Computed values

TiSiO4 in Cmmm, #65, -1% axial strain in the [001] direction by rigid-ion Morse (force field) => total energy per atom referenced to zero strain 1.064 meV atom⁻¹, uniaxial normal stress (compression negative) -3.663 GPa
PbSi3Ge4 in P3m1, #156 by PBE => mass density 4.952 g/cm3, average nearest-neighbor distance 2.462 Å, a-axis length 4.068 Å, lattice constant c 13.62 Å, ⟨d⟩ from the Pb site to its 4 NNs 2.688 Å
ordered Ba0.5Sr0.5Hf0.5Ti0.5O3 in F-43m, #216, +1.2% biaxial strain parallel to (110) by PBE => total energy per atom referenced to zero strain 3.502 meV atom⁻¹, half-trace of the in-plane stress tensor (compression negative) 3.420 GPa
ScNbO4 in P-4m2, on the lattice of YNbO4 by PBE => calculated E_g (direct) 1.996 eV [experiment: unstrained ScNbO4 (monoclinic wolframite-type, P2/c): band gap 4.8 eV (powder, UV-vis diffuse reflectance)]
Bi in P63/mmc by MACE-MPA-0 (machine-learned potential) => atomic volume 32 Å³/atom [experiment: Bi (R-3m): volume 34.99 Å³/atom (4 K, diffraction)]
CaZnTi2O6 in P4/mmm, #123 by PBE => atomic volume 12 Å³/atom
PtNi3Si4 in Pm, #6, [100], [010] shear strain component = +1.12% by PBE => average nearest-neighbor distance 2.322 Å, minimum distance from Ni to its nearest neighbors 2.263 Å, distance from nickel to the furthest atom in its first coordination sphere 2.802 Å
GaAlNSb in Pmm2 by PBEsol => formation energy from the elements -0.2 eV per atom